r2SCAN run on Ag finished: atomic volume = 17.4 Å³/atom; vs measured: volume 17.06 Å³/atom (diffraction)
SevenNet-0+D3(BJ) (machine-learned potential) run on AlGaAsSb in P3m1, uniaxially strained by +1% along [1-100] finished: atomic volume = 25.8 Å³/atom
PET-OMat-S (machine-learned potential) run on Zn2AsI in P-6m2, under an applied pressure of 0.5 GPa finished: atomic volume = 23.0 Å³/atom
PET-OMat-S (machine-learned potential) run on La8Te in P-62m, +3% (11-20) biaxial strain finished: atomic volume = 37.4 Å³/atom
PBEsol run on Ir3PtGe4 in Pm finished: atomic volume = 15.6 Å³/atom
PBEsol run on CaSrO4 in I422 finished: atomic volume = 12.4 Å³/atom
PBE+D3(BJ) run on SnOS in P4/nmm finished: atomic volume = 15.7 Å³/atom
MACE-MPA-0 (machine-learned potential) run on Mn4ScNaAs4 in C2/m finished: atomic volume = 16.5 Å³/atom